Calculations on SrIr₂O₆ [P3̄1m] with DFT-PBEsol yield a single-crystal elastic constant C13 of 55.75 GPa, a single-crystal elastic constant C33 of 84.89 GPa, a single-crystal elastic constant C44 of 35.12 GPa, a largest on-site spin moment of 0.065 Bohr magnetons, a Poisson's ratio ν_H in the Hill approximation of 0.337 and a longitudinal acoustic velocity (polycrystalline average) of 4.340 km/s.

With DFT-r2SCAN, we obtain for Li₂CdSnS₄ [I4̄2m] ((001) plane strained biaxially by -3%) a total energy per atom referenced to zero strain of 7.884 meV per atom and an average in-plane stress (σ_xx + σ_yy)/2 (tensile > 0) of -1.920 GPa.

Calculations on ThNBr (thorium nitride bromide) [P4/nmm] ((001) plane strained biaxially by -1%) with DFT (LDA) (remark: doubtful: it relaxed to a cell whose proportions differ from the given one's by over 8%) yield a softest optical mode frequency at q = 0 (negative if unstable) of 87.44 cm-1.

Calculations on Al₂B₂AsP₃ [Pm] with PET-OMat-S (machine-learned potential) yield a cell volume per atom of 17 Å3/atom.

With optB86b-vdW, we obtain for A15 elemental iron ((001) plane strained biaxially by +1.2%) a density of states within about 0.2 eV of the Fermi energy of 1.172 states/eV per atom, an electron spin polarization in an energy window around E_F of -17.01 % and a largest on-site spin moment of 2.364 Bohr magnetons. Experimentally, unstrained Fe (γ (fcc), Fm-3m) has an ordered moment of 0.7 μB (for Fe, approximate, metastable γ-Fe at low temperature).

Calculations on Sc₄HfRu [P4/mmm] with DFT (LDA) yield a heat of formation of -0.2 eV/atom.

Calculations on Y₂SnSe [R3̄m] with DFT-PBEsol yield a bulk modulus K of 66 GPa.

Calculations on SrCd₂SnSi [I4mm] with SCAN+rVV10 yield a calculated energy band gap of 0.0 eV.

With DFT (LDA), we obtain for PbLaZnNbO6 [R3] an orientationally averaged effective hole mass (harmonic average) of 2.221 m_0.

Calculations on MgAu2SnTe4 [I-4] with SevenNet-l3i5 (machine-learned potential) yield a heat of formation of -0.3 eV/atom.

With TASK, we obtain for CsH2N [P1] a calculated smallest direct gap of 4.579 eV.

Calculations on MnSb₂ (manganese diantimonide) [I4/mcm] with DFT-HSE06 yield a density of states within about 0.2 eV of the Fermi energy of 0.370 states/eV per atom and a largest on-site spin moment of 4.333 Bohr magnetons. Experiment gives MnSb2 (Pnnm) an ordered moment of 2.7 μB (for Mn, 4 K, powder neutron diffraction).